DFT-PBEsol predicts that BaSnO3 (space group Pm-3m, cubic) (at 12 GPa) has a computed band gap of 1.69 eV. In the lab, BaSnO3 (cubic perovskite, Pm-3m) at ambient pressure shows a band gap of 2.95 eV (single crystal, optical transmission).

mBJ gives ordered Cd0.4Mg0.6S0.6Se0.4 (space group Imm2, orthorhombic) (under biaxial strain of -0.8% in the (010) plane) a computed band gap of 3.09 eV.

DSH gives ScInPbCl6 (space group P312, trigonal) (keeping the ScInPbBr6 lattice) a computed band gap of 5.81 eV.

PBEsol+SOC predicts that NpAlGa (space group P6/mmm, hexagonal) (+3.6% biaxial strain parallel to (0001), zero out-of-plane strain) has a computed band gap of 0.00 eV.

AM05 gives Pt7In3 (space group C2/m, monoclinic) a computed band gap of 0.00 eV.

DFT-HSE06 gives Cs2TeCl4Br2 (space group I4/mmm, tetragonal) a computed band gap of 3.10 eV.

GW (G0W0 from HSE06) gives wolframite-type ScTaO4 (+2.4% strain applied along the [010] axis) a computed band gap of 6.41 eV.

AM05 predicts that hexagonal ZnTe (space group P63mc, hexagonal) (under biaxial strain of -1.5% in the (11-20) plane) has a computed band gap of 1.22 eV. Experimentally, ZnTe (P63mc) has a band gap of 2.3 eV (nanostructure, micro-photoluminescence of single nanowires at room temperature).

DFT-PBEsol predicts that La3RuAl (space group Fmmm, orthorhombic) has a computed band gap of 0.00 eV.

vdW-DF-C09 predicts that WTiSn2Se8 (space group C2/m) (+1% biaxial strain in the (001) plane) has a computed band gap of 0.00 eV.

HSE06+D3 gives HfSnPtSe6 (space group R3) (at 2 GPa) a computed band gap of 1.15 eV.

BEEF-vdW predicts that Na2SiS3 (space group Cmc21, orthorhombic) (keeping the Ag2SiS3 lattice) has a computed band gap of 3.10 eV.

DFT-HSE06 gives Ba2Se3 (space group P-1, triclinic) a computed band gap of 2.08 eV.

DFT-HSE06 predicts that CeFeSi2 (space group Cmcm, orthorhombic) has a computed band gap of 0.00 eV.

TPSS predicts that TiVB6 (space group Cm, monoclinic) has a computed band gap of 0.00 eV.

DFT (LDA) predicts that Hf2Mn3Ru (space group R-3m, rhombohedral) has a computed band gap of 0.00 eV.

DFT-HSE06 gives CaB2F8 (space group P-3m1) (-0.8% biaxial strain in the (0001) plane) a computed band gap of 10.41 eV.

evGW0@r2SCAN gives CSe2 (space group Pna21, orthorhombic) a computed band gap of 4.44 eV.

DFT-HSE06 gives AsP (space group C2/m, monoclinic) a computed band gap of 0.00 eV. When P0.5As0.5 (alloy, Cmce) is measured, the band gap is 0.26 eV (absorption edge from polarised infrared reflection).

RS-DDH gives scheelite-type YVO4 (under biaxial strain of -1.2% in the (100) plane) a computed band gap of 4.78 eV. Experiment gives unstrained YVO4 (I41/amd) a band gap of 3.8 eV.

PBEsol+SOC predicts that Pt3Ni4Si (space group P4/mmm, tetragonal) (at 9 GPa) has a computed band gap of 0.00 eV.

MS-PBEl gives ZrCr6Ge6 (space group P6/mmm, hexagonal) (ε = -2.25% along [0001], all other strain components zero) a computed band gap of 0.00 eV.

B3LYP predicts that ordered CdS0.75Te0.125Se0.125 (space group Pm, monoclinic) has a computed band gap of 2.14 eV.

HSEsol gives ZnLuAlSe4 (space group I-4, tetragonal) (at 2 GPa) a computed band gap of 2.67 eV.